Calculated properties

SevenNet-l3i5 (machine-learned potential) run on Ga2In3As5 [Imm2] (remark: without LO-TO splitting) finished: highest Γ-point phonon frequency = 225 cm-1 [experiment: In0.6Ga0.4As (alloy, F-43m): highest zone-centre phonon = 255 cm⁻¹ (far-infrared reflectivity)]
LDA run on (11-20) Mg3HgS2Se2 surface [P3m1], slab thickness = 10.4 Å finished: electron affinity χ = 4.39 eV
PBE run on (110) AuNi surface [P4/mmm], slab thickness = 4.2 Å finished: total magnetic moment per atom = 0.30 μB/atom
HSE06 run on (11-20) Al2PSb surface [R3m], slab thickness = 10.3 Å finished: calculated VBM–CBM gap = 0.92 eV
r2SCAN run on HZO (HfZrO4) [Cmmm], copper dopant on a zirconium site, 1 of 4 replaced (remark: doubtful: the moment doesn't fit the electron count, so bands are partly filled on this k-mesh) finished: net spin magnetic moment per cell = 1.475 μ_B, largest on-site spin moment = 0.752 μ_B
r2SCAN run on SnCdSi2O7 [C2] finished: V/N = 12.0 Å³/atom
LDA run on orthorhombic germanium selenide, two-dimensional crystal, 3-layer finished: ionization potential = 4.70 eV [experiment: GeSe (orthorhombic (GeS-type, Pnma)): ionisation energy = 5.47 eV (photoemission)]
PET-OMat-S (machine-learned potential) run on iron palladium (FePd) [R-3m], platinum dopant on an iron site, 1 of 16 replaced finished: energy of substitution = -0.63 eV
PW91 run on (010) SnGe2Te3 surface [Cm], slab thickness = 4.3 Å finished: ionization potential = 4.37 eV
HSE06@PBE run on (11-20) BiNbLi2O6 surface [R-3], slab thickness = 10.4 Å finished: calculated VBM–CBM gap = 2.35 eV
PBE run on (001) orthorhombic CuSrO2 surface, slab thickness = 4.0 Å finished: average nearest-neighbor distance = 2.000 Å, film thickness measured between the outermost atomic centers = 2.379 Å, closest atom–atom distance = 1.836 Å
r2SCAN run on Al4InP3As2 [Cm], neutral vacancy on the phosphorus sublattice (next to 3 Al and 1 In), 30-atom supercell finished: calculated largest E_g near the Fermi energy = 0.356 eV, calculated HOMO-LUMO gap = 0.000 eV
r²SCAN+rVV10 run on TlSe-type thallium indium disulfide finished: V/N = 25.3 Å³/atom [experiment: TlInS2 (P63/mmc): volume = 23.43 Å³/atom (diffraction)]
PBE+D3(BJ) run on SnPtS4 [C2/m] (remark: doubtful) finished: hole effective mass (harmonic mean over directions) = 0.578 m₀
PET-MAD-S 1.6 (machine-learned potential) run on Sn2Pb2Au [Aea2] finished: lowest ω_opt(Γ) (< 0 if imaginary) = 28.40 cm-1
PBE+D3(BJ) run on CaMg2I6 [C2/m] finished: mean spacing of neighbouring layers = 6.859 Å